First-principles data

r²SCAN gives CaInF6 [Fm-3m] a heat of formation of -2.81 eV per atom.

r²SCAN gives orthorhombic VB4 [No. 71] a DOS near EF (about ±0.2 eV) of 0.317 states/eV per atom.

rSCAN predicts that ZnGeSb2 [R3m] has a DOS near EF (about ±0.2 eV) of 0.185 states/eV per atom and a Fermi velocity averaged over the Fermi surface of 5.025 10⁵ m/s.

HSE06 gives trigonal SnPtS3Te [No. 156] (-0.8% uniaxial strain along [11-20]) a DOS near EF (about ±0.2 eV) of 0.167 states/eV per atom.

BLYP gives monoclinic Cu3SbSe4 [No. 7] (remark: doubtful: it includes the strain energy of another functional's geometry) a ΔE relative to the I-42m configuration of 39.54 meV/atom.

HSE06 gives rock-salt gallium telluride (at 4 GPa) a volume of 23.5 Å3/atom. In experiments on GaTe (C2/m) at ambient pressure, the volume is 29.94 Å³/atom (diffraction).

rev-vdW-DF2 predicts that rhombohedral CaS2C2O6Br6 [No. 148] has a heat of formation of -1.02 eV per atom.

rev-vdW-DF2 predicts that tetragonal Ta2Ti2WRu3 [No. 99] has a DOS near EF (about ±0.2 eV) of 0.494 states/eV per atom.

EAM (force field) gives Co5Cu2 [Immm] a bulk modulus of 163 GPa.

r²SCAN predicts that SnTiSe4 [P-42c] (at 3 GPa) has a calculated Eg of 0.00 eV.

PBEsol predicts that orthorhombic CrCo2 [No. 62] (remark: without LO-TO splitting) has a maximum zone-center phonon frequency (no LO-TO splitting) of 336 cm-1.

AM05 predicts that triclinic Al4NP2Sb [No. 1] has a DOS near EF (about ±0.4 eV) of 0.137 states/eV per atom.

GW (G₀W₀@LDA) predicts that orthorhombic hafnium germanate [No. 65] has a calculated Eg of 3.60 eV.

SevenNet-0 (machine-learned potential) predicts that cubic Li3CdIr4Rh4Al4 [No. 215] has a volume of 13.7 Å3/atom.

HSE06 gives zinc-blende cadmium selenide [No. 216] (+2.4% biaxial strain in the (110) plane) a calculated Eg of 1.28 eV. Experiment gives unstrained CdSe (zincblende, F-43m) a band gap of 1.7 eV (300 K).

EAM (force field) predicts that hcp Fe [P63/mmc] (+2.4% shear strain between [11-20] and [1-100]) has a total energy per atom referenced to zero strain of 0.538 meV/atom and a τ_shear of 0.602 GPa.

r²SCAN gives trigonal MgPb3Sn2S6 [No. 156] a Voigt–Reuss–Hill shear modulus of 31.87 GPa, a polycrystalline Young's modulus (Hill) of 81.44 GPa, a single-crystal elastic constant C11 of 95.77 GPa, a single-crystal elastic constant C12 of 39.41 GPa and a single-crystal elastic constant C13 of 45.82 GPa.

SOGGA predicts that hexagonal InGaO3 (+2.25% shear strain between [1-100] and [0001]) has a total energy per atom referenced to zero strain of 1.685 meV/atom and a τ_shear of 2.084 GPa.

PET-OMAD-S (machine-learned potential) predicts that MgScAl6 [P4/mmm] (-1% biaxial strain in the (001) plane) has a total energy per atom referenced to zero strain of 1.534 meV/atom and an average in-plane stress (tensile positive) of -1.477 GPa.

HSE06 predicts that B2 RhIn has a calculated Eg of 0.00 eV.

PBEsol predicts that rhombohedral chromium diboride [No. 166] (-1.2% biaxial strain in the (10-10) plane) has a volume of 7.5 Å3/atom. Experimentally, unstrained CrB2 (P6/mmm) has a volume of 7.82 Å³/atom (diffraction).

r²SCAN predicts that WNi2Si3 [Pmc21] (+1.5% biaxial strain in the (100) plane, other dimensions held) has a DOS near EF (about ±0.4 eV) of 0.254 states/eV per atom, a total energy per atom referenced to zero strain of 7.020 meV/atom and an average in-plane stress (tensile positive) of 5.787 GPa.

MACE-MPA-0 (machine-learned potential) gives trigonal RuCo4Ni [No. 156] a heat of formation of 0.09 eV per atom.

PET-OMAD-S+D3(BJ) (machine-learned potential) gives Sc2S2Se [R-3m] a heat of formation of -1.91 eV per atom.